{"formula": "MAX-phase Mo2GaC", "case": "under -0.75% of biaxial strain in the (0001) plane (on the ordered crystal's own axes)", "xc": "PBEsol", "average DOS within approximately ±0.4 eV of the Fermi level [states/eV per atom]": 0.575}
{"formula": "Si5C4Ge", "sg": "Cm", "case": "neutral Cu interstitial, 30-atom cell, from the pure elements", "xc": "PBEsol+D3(BJ)", "remark": "doubtful: it includes the strain energy of another functional's geometry", "defect formation energy [eV]": 2.94}
{"formula": "hexagonal GaP", "case": "(11-20) face, 7.7 Å film", "xc": "PBE", "theoretical bandgap energy [eV]": 1.80, "experiment": "GaP (P63mc): band gap = 2.19 eV (nanostructure, film, 10 K, photoluminescence excitation)"}
{"formula": "GeSi2N4", "sg": "P21/m", "case": "neutral silicon vacancy defect (site 2 of 2), 28-atom cell, from the pure elements", "xc": "PBE", "remark": "doubtful: it includes the strain energy of another functional's geometry", "defect formation energy [eV]": 11.26}
{"formula": "WMoTe4", "sg": "Pmmn", "case": "isolated sheet, 1 layer", "xc": "rVV10", "enthalpy of formation [eV/atom]": 0.03}
{"formula": "Sb2Te3", "sg": "R-3m", "case": "isolated sheet, 3 layers", "xc": "HSE06+D3(BJ)", "electron affinity [eV]": 4.35}
{"formula": "ScGaO3", "sg": "R-3", "case": "(11-20) face, 7.8 Å film", "xc": "PBE", "ionisation energy [eV]": 6.56}
{"formula": "Al4P3As", "sg": "Cm", "xc": "PBE", "enthalpy of formation [eV/atom]": -0.59}
{"formula": "L12 NbCo3", "sg": "Pm-3m", "case": "(111) face, 8.3 Å film", "xc": "PBE", "remark": "doubtful: it includes the strain energy of another functional's geometry", "γ_surf [J/m^2]": 2.62}
{"formula": "ZrTiH2", "sg": "Pmmm", "case": "neutral zirconium-on-titanium antisite, 32-atom cell, from the pure elements", "xc": "rev-vdW-DF2", "remark": "doubtful: it includes the strain energy of another functional's geometry", "defect formation energy [eV]": 0.06}
{"formula": "BeZnO2", "sg": "I-42d", "case": "(110) surface, 4.6 Å film", "xc": "PBE", "mean distance to the closest neighbouring atom [Å]": 1.649, "extent of the slab's atomic coordinates along the surface normal [Å]": 3.352, "shortest interatomic contact [Å]": 1.535}
{"formula": "zircon (ZrSiO4)", "case": "(110) face, 4.7 Å film", "xc": "PBE", "mean distance to the closest neighbouring atom [Å]": 1.739, "extent of the slab's atomic coordinates along the surface normal [Å]": 4.269, "shortest interatomic contact [Å]": 1.651}
{"formula": "cubic CdSe", "sg": "F-43m", "xc": "PBE0@PBE", "theoretical bandgap energy [eV]": 2.10, "experiment": "band gap = 1.7 eV (sphalerite, 300 K, direct)"}
{"formula": "BaZrFe4P4", "sg": "C2/m", "case": "(010) surface, 3.8 Å film", "xc": "PBE", "remark": "doubtful", "mean distance to the closest neighbouring atom [Å]": 2.318, "extent of the slab's atomic coordinates along the surface normal [Å]": 3.117, "shortest interatomic contact [Å]": 2.161}
{"formula": "SiGe3", "sg": "Imm2", "xc": "PBEsol", "theoretical bandgap energy [eV]": 0.00}
{"formula": "C15 ZrFe2", "sg": "Fd-3m", "case": "cobalt replacing iron, 1 in 16", "xc": "PBEsol", "unit-cell edge length a [Å]": 6.915, "average nearest-neighbor distance at the 6-coordinate dopant site [Å]": 2.451, "ΔV/V (per-atom volumes) [%]": -0.235}
{"formula": "CdHgBr2I2", "sg": "P-4m2", "case": "tellurium replacing iodine, 1 in 8", "xc": "PBE+D3(BJ)", "theoretical largest energy gap near the Fermi level [eV]": 0.336, "theoretical occupied-unoccupied gap [eV]": 0.160}
{"formula": "Lu2Co3Ru3B4", "sg": "Cmmm", "xc": "MACE-MPA-0 (machine-learned potential)", "remark": "doubtful: the cell and its end members may not have kept one structure", "ΔH_mix relative to LuCo3B2 (P6/mmm) and LuRu3B2 (P6/mmm) [meV atom⁻¹]": 16.03}
{"formula": "Nb2SSe3", "sg": "P-6m2", "case": "neutral Se vacancy (site 2 of 3), 36-atom cell, from the pure elements", "xc": "PBE+D3(BJ)", "defect formation energy [eV]": 2.65}
{"formula": "CaFeCoAs2", "sg": "I-4m2", "case": "(100) face, 7.8 Å film", "xc": "PW91", "remark": "doubtful", "average DOS within approximately ±0.2 eV of the Fermi level [states/eV per atom]": 0.910}
{"formula": "alpha-GeSe", "case": "isolated sheet, 2 layers", "xc": "rev-vdW-DF2", "ionisation energy [eV]": 4.70, "experiment": "GeSe (orthorhombic layered, Pnma): ionisation energy = 5.48 eV (XPS)"}
{"formula": "WS2", "sg": "P63/mmc", "case": "sheet, 2 layers", "xc": "r2SCAN", "ionisation energy [eV]": 5.45, "experiment": "WS2 (R3m): ionisation energy = 5.74 eV (film, 1 layer)"}
{"formula": "4H-SiC", "sg": "P63mc", "case": "neutral carbon self-interstitial, 72-atom cell", "xc": "r2SCAN", "total magnetization of the cell [μB]": 2, "largest local spin magnetic moment μ_spin [μB]": 0.240}
{"formula": "CdZnS2", "sg": "P3m1", "case": "(11-20) face, 7.9 Å film", "xc": "PBEsol", "ionisation energy [eV]": 6.13}
{"formula": "Cd2PCl", "case": "slab model of the (11-20) surface, about 9 Å thick (on the ordered crystal's own axes), with Sb for the outermost P", "xc": "HSE06@PBE", "electron affinity [eV]": 3.97}
{"formula": "HfWO5", "sg": "Pmma", "case": "neutral Hf-on-W antisite, 28-atom cell, from the pure elements", "xc": "PBEsol", "remark": "doubtful", "defect formation energy [eV]": -0.43}
{"formula": "In2AlN3", "sg": "P3m1", "case": "germanium replacing aluminum, 1 in 4", "xc": "PBEsol", "unit-cell edge length a [Å]": 3.390, "c-axis length [Å]": 8.413, "average nearest-neighbor distance at the 4-coordinate dopant site [Å]": 1.986, "ΔV/V (per-atom volumes) [%]": 1.382}
{"formula": "D022 NbAl3", "sg": "I4/mmm", "case": "zinc replacing aluminum (site 2 of 2), 1 in 27", "xc": "PBEsol", "unit-cell edge length a [Å]": 3.816, "c-axis length [Å]": 8.590, "average nearest-neighbor distance at the 12-coordinate dopant site [Å]": 2.799, "ΔV/V (per-atom volumes) [%]": -0.157}
{"formula": "NaZnSb", "sg": "P4/nmm", "case": "(100) face, 6.6 Å film", "xc": "WC", "γ_surf [J/m^2]": 0.53}
{"formula": "Si2CGe", "sg": "P63mc", "case": "neutral silicon vacancy defect (3-fold site), 32-atom cell", "xc": "GFN1-xTB (tight binding)", "average DOS within approximately ±0.4 eV of the Fermi level [states/eV per atom]": 0.183}
{"formula": "beta-Sn3N4", "sg": "P63/m", "case": "(0001) face, 8.6 Å film", "xc": "LDA", "remark": "doubtful: it includes the strain energy of another functional's geometry", "γ_surf [J/m^2]": 1.90}
{"formula": "PtSe2O5", "sg": "C2/c", "xc": "rVV10", "bulk modulus B_0 [GPa]": 28}